compound  space group  system  theory  remark  result  expt.
PtAgRu6  P2/m  -  r2SCAN meta-GGA  without LO-TO splitting  highest-frequency Γ mode without LO–TO splitting 244 1/cm  -
MgMnCoPt  F-43m  -  DFT (PBEsol)  -  N(E) within ~0.2 eV of E_F 0.530 states/eV per atom; avg. Fermi velocity v_F 2.135 10⁵ m/s; electron spin polarization in an energy window around E_F 32.24 %; Hill shear modulus 69.65 GPa; polycrystalline Young's modulus (Hill) 182.3 GPa; elastic tensor component C11 207.2 GPa  -
monoclinic C8H10N2O3  Cc, No. 9  at 2 GPa  DD-r²SCANH  -  calculated direct band gap 4.770 eV  -
tetragonal W-Al compound W4Al3  I4/mmm, No. 139  -  PET-OMAD-S (machine-learned potential)  -  lowest ω_opt(Γ) (< 0 if imaginary) 83.92 1/cm  -
trigonal iron silicide (Fe5Si)  P-3m1, No. 164  +1% biaxial strain in the (0001) plane  r²SCAN+rVV10  doubtful  ΔE vs. the undeformed cell 2.520 meV/atom; average in-plane normal stress (+ tensile, − compressive) 3.612 GPa  -
rhombohedral ZnSb2Te  R3m, No. 160  -  BEEF-vdW  -  formation energy from the elements -0.17 eV per atom  -
tetragonal Cr-Co-Ga compound CrCo4Ga3  P4/mmm, No. 123  -  PET-OMat-S (machine-learned potential)  -  elastic tensor component C44 108.2 GPa; Hill-averaged Poisson ratio 0.313; isotropic aggregate V_P 5.660 km/s; polycrystalline transverse sound velocity 2.951 km/s; θ_D^el 430.6 K  -
orthorhombic AgSbTe2  Amm2, No. 38  -  DFT-LDA  -  average volume per atom 26.6 Å^3/atom  AgSbTe2 (P4/mmm): volume 27.91 Å³/atom (293 K, diffraction)
orthorhombic Mn-Pt compound Mn5Pt  Cmmm, No. 65  -  r2SCAN meta-GGA  -  bulk modulus B 96 GPa  -
γ′-Co4N  -  -  MACE-MPA-0 (machine-learned potential)  -  isotropic aggregate V_P 6.553 km/s; polycrystalline transverse sound velocity 3.604 km/s; θ_D^el 553.8 K  -
monoclinic SbGaO3  Cm, No. 8  -  DFT-LDA  -  average volume per atom 12.4 Å^3/atom  -
rhombohedral P  -  -0.5% uniaxial strain along [1-100]  r²SCAN+D3(BJ)  -  average volume per atom 15.4 Å^3/atom  unstrained P (Cmce): volume 19.03 Å³/atom (293 K, diffraction)